First-principles data

At the SCAN+rVV10 level, a (001)-cut slab of ScNiAl2 (slab thickness of about 13 Å) shows an electron work function of 4.12 eV.
At the r²SCAN level, the (001) surface of Ti2MoC3 [Pnma] (4.6 Å film) shows a surface energy of 3.59 J/m2.
At the HSE06 level, an O dopant on a N site (ON) (next to 5 In and 1 Sc) in ScInN2 [Pmma, no. 51] (1-in-16 replacement) shows a calculated largest spacing between adjacent energy levels near the Fermi level of 1.917 eV and a calculated energy separation between the highest filled and lowest empty states of 0.000 eV.
At the PBEsol level, K2AsPH2 [P1, no. 1] shows a calculated band gap E_g of 1.54 eV.
According to LDA, the (11-20) facet of YNi2CuGa4 [R-3m, no. 166] (4.1 Å slab) (remark: doubtful: it includes the strain energy of another functional's geometry) has a surface energy of 1.50 J/m2.
At the r²SCAN+D3(BJ)-ATM level, Sr2ZnNBi [P21/m, no. 11] shows a volume per atom of 25.5 Å³ per atom.
According to HSE06, Pt2GeSi [Pmc21, no. 26] has a mean density of states in a window of roughly ±0.4 eV centred on E_F of 0.202 states/eV per atom.
When SmBi2O4Cl (P4/mmm) is measured, a = 3.887, c = 8.95 Å (diffraction). At the PBEsol level, SmBi2O4Cl [P4/mmm, no. 123] shows an a-axis lattice constant of 3.872 angstrom and a cell parameter along the c axis of 8.909 angstrom.
According to HSE06, the (100) facet of Cd5SSe4 [I-4m2, no. 119] (8.5 Å slab) has a surface energy of 0.32 J/m2.
According to BLYP+D3, the (10-10) surface of CdZn2S3 [P31m] (17.5 Å film) (remark: doubtful: it includes the strain energy of another functional's geometry) has a surface energy of 0.73 J/m2.
According to r²SCAN, the (001) facet of TaPd2 [I4/mmm, no. 139] (4.2 Å slab) has a surface energy of 2.21 J/m2.
At the r²SCAN+rVV10 level, the (11-20) surface of Fe2Co2PtNi [P-3m1] (8.1 Å film) shows an electron work function of 5.01 eV.